{"compound": "VCo3", "space_group": "P63/mmc", "method": "LAK", "remark": "in its own antiferromagnetic order", "magnetic moment [μB per atom]": 0.00}
{"compound": "C15 TaV2", "space_group": "Fd-3m", "experiment": "bulk modulus = 194 GPa (resonant ultrasound spectroscopy)", "method": "BLYP", "K_0 [GPa]": 184}
{"compound": "A15 Ti3Au", "method": "r2SCAN+rVV10", "binding energy per atom relative to free atoms [eV atom⁻¹]": 5.03}
{"compound": "diamond cubic Si", "space_group": "Fd-3m", "experiment": "zone-centre LO phonon = 63 meV (300 K)", "method": "vdW-DF-cx", "remark": "the same as without the splitting, since it has no polar mode", "NAC-corrected ω_max at Γ [cm^-1]": 509}
{"compound": "pyrochlore La2Zr2O7", "experiment": "shear modulus = 94.2 GPa (pyrochlore, ceramic, 298 K, fully dense value, ultrasonic pulse-echo), Young's modulus = 236.2 GPa (polycrystal, 95.5% dense, pulse-echo), Poisson's ratio = 0.268 (pyrochlore, 298 K, ultrasonic pulse-echo)", "method": "B3LYP", "shear modulus (isotropic average) [GPa]": 88.7, "polycrystalline Young's modulus E [GPa]": 225, "ν (polycrystalline)": 0.270, "elastic stiffness coefficient c11 [GPa]": 277, "elastic stiffness coefficient c12 [GPa]": 106, "elastic stiffness coefficient c13 [GPa]": 106}
{"compound": "ErAu", "space_group": "Pm-3m", "method": "rev-vdW-DF2", "formation enthalpy [eV atom⁻¹]": -0.93}
{"compound": "CoSn-type RhPb", "experiment": "a = 5.678, c = 4.428 Å (CoSn type, X-ray diffraction)", "method": "MS2", "lattice parameter along the a axis [Å]": 5.654, "c-axis lattice parameter [Å]": 4.448}
{"compound": "Co1 O3 Ti1", "space_group": "R-3", "system": "on the r2SCAN+D3 structure", "method": "hybrid DFT (HSE06)", "remark": "on the structure from r²SCAN+D3, of the electrons alone, at long wavelengths", "n": 2.30, "birefringence": 0.175}
{"compound": "Mn3 Si1", "space_group": "Fm-3m", "experiment": "volume = 11.71 Å³/atom (diffraction)", "method": "B3LYP", "atomic volume [Å3/atom]": 14.7}
{"compound": "In2 Te4 Zn1", "space_group": "I-4", "method": "revPBE+D3", "formation enthalpy [eV atom⁻¹]": -0.28}
{"compound": "K3YF6", "space_group": "P21/c", "experiment": "a = 6.338, b = 6.543 Å (single crystal, single-crystal X-ray diffraction, on the paper's own axes)", "method": "DFT-LDA", "lattice parameter along the a axis [Å]": 6.127, "cell length b [Å]": 6.409, "c-axis lattice parameter [Å]": 10.447, "lattice parameter β [degrees]": 123.92}
{"compound": "Al2 Fe1 O4", "space_group": "Fd-3m", "method": "DFT (PBEsol)", "calculated E_gap [eV]": 0.00}